{"formula": "Pb2 Se1 Te1", "sg": "Pm", "case": "-3% biaxial strain in the (010) plane", "xc": "GGA-PBE", "remark": "doubtful: the gap is so narrow that the bands may be inverted", "hole effective mass (harmonic mean over directions) [m_0]": 0.113}
{"formula": "O9 Pb3 Ti2 Zr1", "sg": "Pmm2", "case": "-0.5% biaxial strain in the (001) plane", "xc": "GGA-PBEsol", "theoretical VBM–CBM gap [eV]": 2.06}
{"formula": "O4 V2 Zn1", "sg": "I41/amd", "case": "-1.2% uniaxial strain along [110]", "xc": "GGA-PBE", "volume per atom [Å³/atom]": 10.6, "experimental value": "unstrained O4 V2 Zn1 (Fd-3m): volume = 10.62 Å³/atom (diffraction)"}
{"formula": "Cd1 Mg1 O6 Sn2", "sg": "R3", "case": "+0.75% biaxial strain in the (10-10) plane", "xc": "HSE06@PBE", "theoretical E_g^dir [eV]": 3.372}
{"formula": "PbCuS2", "sg": "P4/mmm", "xc": "GGA-PBE", "theoretical VBM–CBM gap [eV]": 0.00}
{"formula": "Hf1 O8 Ti2 V1", "sg": "Pmmm", "case": "+5.4% shear strain between [010] and [001]", "xc": "r²SCAN", "remark": "doubtful: so small a gap may close between the k-points", "theoretical VBM–CBM gap [eV]": 0.08}
{"formula": "Hf1 O8 Si1 Sn2", "sg": "Pmmm", "xc": "GGA-PBEsol", "theoretical E_g^dir [eV]": 1.585}
{"formula": "Br6 Cs1 Ge2 K1", "sg": "Pm", "case": "-3% uniaxial strain along [100]", "xc": "r²SCAN", "longest center-to-vertex distance in the Ge coordination polyhedron [angstrom]": 2.498, "strain averaged over the two transverse directions [%]": 1.039}
{"formula": "BCT-ZnO", "xc": "HSE06@PBE", "theoretical E_g^dir [eV]": 2.546, "experimental value": "ZnO (wurtzite, P63mc): band gap = 3.37 eV (bulk)"}
{"formula": "C2 Na2 Pd1", "sg": "P-3m1", "xc": "PET-OMat-S+D3(BJ) (machine-learned potential)", "compression modulus [GPa]": 48}
{"formula": "Cl2 O1 Sr2", "sg": "Cmmm", "xc": "HSE06@PBE", "theoretical VBM–CBM gap [eV]": 5.07}
{"formula": "wurtzite BN", "case": "-1.2% uniaxial strain along [1-100]", "xc": "GGA-PBEsol", "hole effective mass (harmonic mean over directions) [m_0]": 0.686}
{"formula": "Cu1 La1 Nd1 O4", "sg": "I4mm", "xc": "r²SCAN", "D(E) averaged from about 0.2 eV below to about 0.2 eV above E_F [states/eV per atom]": 0.747, "spin polarisation in the vicinity of the Fermi level [%]": 88.12, "maximum atom-resolved spin moment [μ_B]": 2.561}
{"formula": "Ge1 O4 Sn3", "sg": "P4mm", "case": "on the lattice of CdSn3O4", "xc": "LDA", "theoretical VBM–CBM gap [eV]": 0.94}
{"formula": "cubic ReO3", "xc": "r2SCAN+SOC", "volume per atom [Å³/atom]": 13.1, "experimental value": "volume = 13.02 Å³/atom (diffraction)"}
{"formula": "K2NiO2", "sg": "I4/mmm", "case": "-3.6% biaxial strain in the (001) plane", "xc": "SevenNet-l3i5 (machine-learned potential)", "remark": "without LO-TO splitting", "highest Γ-point phonon frequency [1/cm]": 825}
{"formula": "Zr2IrAuSn2", "sg": "R3m", "xc": "MACE-MPA-0 (machine-learned potential)", "volume per atom [Å³/atom]": 22.4}
{"formula": "AlBNP", "sg": "P3m1", "xc": "MACE-MPA-0 (machine-learned potential)", "compression modulus [GPa]": 127}
{"formula": "Bi1 Ge1 Sb1 Te4", "case": "isolated sheet, +2% uniaxial strain in its plane, at right angles to a shortest lattice vector", "xc": "GGA-PBEsol", "theoretical VBM–CBM gap [eV]": 0.18}
{"formula": "Ga1 In1 N4 Y2", "sg": "Cm", "case": "on the lattice of Y2ScInN4", "xc": "LDA", "theoretical E_g^dir [eV]": 0.975}
{"formula": "Nb1 O8 Ru1 W2", "sg": "Cmmm", "xc": "r²SCAN", "remark": "doubtful", "D(E) averaged from about 0.4 eV below to about 0.4 eV above E_F [states/eV per atom]": 0.308}
{"formula": "K3Br2I", "sg": "I4/mmm", "xc": "MACE-MPA-0 (machine-learned potential)", "compression modulus [GPa]": 12}
{"formula": "Cs2VPbI6", "sg": "Fm-3m", "xc": "GGA-PBE", "remark": "doubtful: it includes the strain energy of another functional's geometry", "enthalpy of formation [eV atom⁻¹]": -1.03}
{"formula": "Pd2 Sm1 Zn2", "sg": "I4/mmm", "xc": "GGA-PBE", "enthalpy of formation [eV atom⁻¹]": -0.55}
{"formula": "As2 Fe1 Mn1 O6", "sg": "R3m", "xc": "GGA-PBE", "enthalpy of formation [eV atom⁻¹]": -1.27}
{"formula": "As1 I2 Na1 Sr2", "sg": "P-6m2", "xc": "rSCAN", "theoretical E_g^dir [eV]": 1.280}
{"formula": "Cu1 Ir1", "sg": "P4/mmm", "case": "on the lattice of NiCu", "xc": "GGA-PBEsol", "D(E) averaged from about 0.2 eV below to about 0.2 eV above E_F [states/eV per atom]": 1.115, "avg. Fermi velocity v_F [10⁵ m/s]": 4.476}
{"formula": "Co1 Pt1 Ru1 Si6", "sg": "P-3m1", "case": "P-3m1 order with 0% unlike pairs", "xc": "GGA-PBEsol", "enthalpy of formation [eV atom⁻¹]": -0.47}
{"formula": "Cd1 Cu2 O4 Sn1", "sg": "P-3m1", "case": "+0.75% biaxial strain in the (0001) plane", "xc": "HSE06", "maximum atom-resolved spin moment [μ_B]": 0.217}
{"formula": "ScGaO3", "sg": "Cm", "case": "-2.4% biaxial strain in the (010) plane, other dimensions held", "xc": "GGA-PBE", "theoretical VBM–CBM gap [eV]": 2.99}
{"formula": "Br7 Ga4", "sg": "R-3m", "xc": "r²SCAN", "theoretical VBM–CBM gap [eV]": 2.40}
{"formula": "Be1 Cu4 O6", "sg": "R-3m", "xc": "GGA-PBE", "remark": "doubtful", "net spin moment [μ_B/atom]": 0.06}